Calculated properties

| formula | symmetry | case | method | remark | result | experiment |
|---|---|---|---|---|---|---|
| epsilon-indium(II) selenide | - | - | r²SCAN+D3(BJ) | - | calculated minimum direct band gap 0.736 eV | band gap 1.31 eV (4 K, near-band-edge photoluminescence peak) |
| HfTiCN | R3m | neutral H$_{i}$, 28-atom simulation cell, with respect to the elemental phases | GGA-PBEsol | doubtful: it includes the strain energy of another functional's geometry | defect formation energy 0.97 eV | - |
| NbTa$_2$TiC$_4$ | P$\bar{1}$ | - | r²SCAN | - | N(E) within ~0.4 eV of E$_F$ 0.310 states/eV per atom | - |
| β-trigermanium tetranitride(0001) surface | - | d$_{slab}$ = 7.8 Å | GGA-PBE | - | nearest-neighbor distance averaged over all atoms 1.825 angstrom; slab thickness d between the centres of the outermost atoms 6.947 angstrom; minimum atomic pair distance r$_{min}$ 1.757 angstrom | - |
| GeSi$_2$(100) surface | C2/m | 5.9 Å thick hydrogen-passivated film | GGA-PBE | - | calculated bandgap 1.52 eV | - |
| Al$_2$GaB$_2$N$_5$ | Cm | - | SevenNet-l3i5 (machine-learned potential) | - | polycrystalline shear modulus in the Voigt-Reuss-Hill approximation 142.3 GPa; VRH-averaged elastic modulus E 353.4 GPa | - |
| cubic diamond (carbon) | - | (110) slab, 12.6 Å thick hydrogen-passivated film | PET-OMAD-S (machine-learned potential) | - | surface formation energy with respect to the bulk and H$_2$ molecules -0.863 J/m² | - |
| orthorhombic nickel monogermanide | Pnma | Fe$_{Ni}$, dopant: Fe, 25% | r²SCAN | - | N(E) within ~0.4 eV of E$_F$ 0.349 states/eV per atom; spin polarisation near the Fermi level -16.24 %; total spin moment m$_s$ of the cell 1.273 μ_B; highest spin moment of any atom 1.628 μ_B | - |
| hafnium titanate | C2/m | - | GGA-PBEsol | - | calculated minimum direct band gap 3.000 eV | - |
| aluminum orthotantalate | C2/m | - | GGA-PBEsol | doubtful: it includes the strain energy of another functional's geometry | E$_f$ -2.96 eV/atom | - |
| NiTiSi$_2$(100) surface | Pmn2$_1$ | d$_{slab}$ = 5.7 Å | GGA-PBE | - | workfunction 4.42 eV | - |
| Sn$_2$S$_2$SeTe | P3m1 | neutral v$_{Te}$, 24-atom simulation cell, with respect to the elemental phases | MACE-MPA-0 (machine-learned potential) | doubtful: it includes the strain energy of another functional's geometry | defect formation energy 0.39 eV | - |
| bismuth tellurium iodide | - | Si$_{Bi}$ in a sheet, in-plane strain ε$_{xx}$ = ε$_{yy}$ = +0.75%, 25% Si | r²SCAN | - | total spin moment m$_s$ of the cell 1 μ_B; highest spin moment of any atom 0.222 μ_B | - |
| BeSiP2 | R3m | - | SevenNet-l3i5 (machine-learned potential) | - | cell volume per atom 16.7 Å^3/atom | - |
| Pt2Mo-type VNi2 | Immm | - | GGA-PBEsol | - | cell volume per atom 11.0 Å^3/atom | volume 11.57 Å³/atom (diffraction) |
| NiCoSi$_4$ | P4/mmm | Mn$_{Co}$, 1-in-4 replacement | revPBE | - | N(E) within ~0.4 eV of E$_F$ 0.296 states/eV per atom | - |
| MoGe2 | Pnma | (100) surface, 6.3 Å film | GGA-PBE | - | workfunction 4.74 eV | - |
| Bi$_2$Sb$_2$STe$_5$ | Pm | 2D sheet, 2 layers thick | PBE+D3 | doubtful | valence band maximum below the vacuum level 5.23 eV | - |
| β-tin Si | I41/amd | (001) surface, 8.6 Å film | GGA-PBEsol | - | nearest-neighbor distance averaged over all atoms 2.439 angstrom; slab thickness d between the centres of the outermost atoms 7.922 angstrom; minimum atomic pair distance r$_{min}$ 2.416 angstrom | - |
| MgNiO2 | R-3m | (11-20) surface, 6.0 Å film | GGA-PBE | - | highest spin moment of any atom 1.471 μ_B | - |
| O1-nickel(IV) oxide | P$\bar{3}$m1 | 2D sheet, 2 layers thick | HSE | - | calculated bandgap 2.53 eV | - |
| Nb$_2$CN | Imm2 | - | GGA-PBEsol | - | N(E) within ~0.2 eV of E$_F$ 0.501 states/eV per atom; mean carrier speed at the Fermi energy 3.485 10⁵ m/s | - |
| ZrHf$_3$S$_8$ | - | 2D sheet | PBE0@PBE | - | calculated bandgap 2.88 eV | - |
| Cd$_2$PCl | P3m1 | - | HSE | - | calculated bandgap 0.00 eV | - |